At the HSE06 level, ReCaF₆ [No. 148] (uniaxially strained by -0.8% along [0001]) shows a largest atomic spin magnetic moment of 2.695 μ_B and a median of the optical transition energies of 13.58 eV. At the r2SCAN+SOC level, cesium hexafluoroosmate(V) (CsOsF₆) [No. 166] shows a largest atomic spin magnetic moment of 2.223 μ_B and a largest magnitude of the atomic orbital moment μL of 0.102 μ_B. According to r2SCAN, CoCdMgAs₂O₈ [No. 1] (+1.6% (001) biaxial strain) has a largest atomic spin magnetic moment of 2.696 μ_B. According to HSE06, CrLi₂I₄ [No. 12] has a largest atomic spin magnetic moment of 3.773 μ_B. At the WC level, layered lithium chromium oxide [No. 166] (remark: not the ground state) shows a largest atomic spin magnetic moment of 2.599 μ_B. Measurements on it find an ordered moment of 2.68 μB (for Cr, neutron diffraction). According to PBEsol, HNiOCl [Cm] (spins parallel) has a largest atomic spin magnetic moment of 1.502 μ_B. At the r2SCAN+rVV10+SOC level, C₅H₁₀N₂NiO₈ [No. 2] shows a largest atomic spin magnetic moment of 1.702 μ_B and a largest magnitude of the atomic orbital moment μL of 0.080 μ_B. According to HSE06, VPSe [No. 71] (+2.25% (001) biaxial strain) has a largest atomic spin magnetic moment of 1.245 μ_B. At the r2SCAN+rVV10 level, MnRbFrF₅ [No. 47] shows a largest atomic spin magnetic moment of 3.405 μ_B. According to HSE06, pyrochlore V₂Y₂O₇ (+2.25% (111) biaxial strain) has a largest atomic spin magnetic moment of 1.011 μ_B. At the SOGGA level, NiCo₂SrF₈ [No. 10] (remark: not the ground state) shows a largest atomic spin magnetic moment of 2.712 μ_B. According to PBEsol, Ba3MnO4 [R-3c] has a largest atomic spin magnetic moment of 2.584 μ_B. At the mBJ level, NiLaBaSbO₆ [No. 8] (at 8 GPa) shows a largest atomic spin magnetic moment of 1.786 μ_B. At the HSE06 level, FePbIn₂Cl₆ [No. 148] shows a largest atomic spin magnetic moment of 3.645 μ_B. According to r2SCAN+rVV10, CrMn2I6 [C2/m] (+1% biaxial strain in the (001) plane) has a largest atomic spin magnetic moment of 4.486 μ_B, a strain energy per atom of 1.260 meV atom⁻¹ and a direction-averaged in-plane stress σip (positive for tension) of 0.621 GPa. According to HSE06, GaFeMnNb [No. 215] (in the unit cell of VMnFeGa) (remark: doubtful: the cells may be in different spin or electronic states, so their differences needn't come from the stated change) has a largest atomic spin magnetic moment of 3.388 μ_B.